First-principles data

DFT (LDA) gives Hf2 Ta1 Te6 in C2/m (remark: doubtful: it includes the strain energy of another functional's geometry) a formation energy of -0.60 eV per atom.
SevenNet-l3i5 (machine-learned potential) predicts that Au1 La1 Si1 in P63mc (remark: doubtful) has a volume of 23.7 Å³ per atom.
DFT (PBEsol) gives FeCoPtPd in Pmmm (on the lattice of FeCoPtNi) a density of states within about 0.2 eV of the Fermi level of 0.628 states/eV per atom, a mean Fermi velocity of 4.004 10⁵ m/s, a spin polarisation near the Fermi level of -34.81 %, a largest spin moment on one atom of 2.844 μB and an orbital moment of the most magnetic element of 0.058 μB.
DFT (PBEsol) gives Ba2 O7 Pb1 Sn2 in I4/mmm (under an applied pressure of 10 GPa) a volume of 14.1 Å³ per atom.
DFT (PBEsol) gives Ni3 Sb1 in P63/mmc (under an applied pressure of 5 GPa) a volume of 12.1 Å³ per atom. Experimentally, Ni3 Sb1 (Pmmn) at ambient pressure has a volume of 13.02 Å³/atom (diffraction).
DFT (PBEsol) predicts that YScCu2O4 in P-3m1 has a static dielectric constant of 13.6.
DFT (r2SCAN) gives Zr3Pt2NiGe3 in P3m1 (-1% biaxial strain in the (11-20) plane) (remark: doubtful) an electron effective mass of 1.20 electron masses.
PET-OMat-S (machine-learned potential) predicts that Ca8 In1 N4 in R-3m has an elastic constant C44 of 3.17 GPa and a Poisson's ratio (Hill average) of 0.303.
DFT (r2SCAN) gives Ag1 Cd2 Mg1 Te4 in Ama2 a density of 5.312 g/cm³, a mean distance to the nearest neighbour of 2.787 Å, a lattice constant a of 9.069 Å, a lattice constant b of 9.174 Å, a lattice constant c of 13.04 Å and a mean distance from the Cd site to its 4 nearest neighbours of 2.825 Å.
WC predicts that Ge2 Ni2 Yb1 in I4/mmm (-1.5% [001] uniaxial strain) has a density of states within about 0.2 eV of the Fermi level of 1.546 states/eV per atom.
vdW-DF gives Se2 Sn1 Sr1 in Pmc21 an electron effective mass of 0.19 electron masses.
DFT (r2SCAN) predicts that ordered Sn0.5Si0.5O2 in R3m (remark: doubtful: two programs disagree under PBEsol) has an energy relative to the F-43m order of -9.110 meV/atom.